Calculated properties

According to PW91, rock salt TaC has a density of states within about 0.2 eV of the Fermi level of 0.313 states/eV per atom, a mean Fermi velocity of 9.606 10⁵ m/s, a Drude plasma energy (mean over directions) of 8.315 eV and a resistivity times mean free path, ρλ (mean over directions) of 6.888 10⁻¹⁶ Ω m². As measured, it has a plasma energy of 7.9 eV (fit to optical phase data).
At the DFT (PBEsol) level, NiAs-type VP shows a bulk modulus of 187 GPa.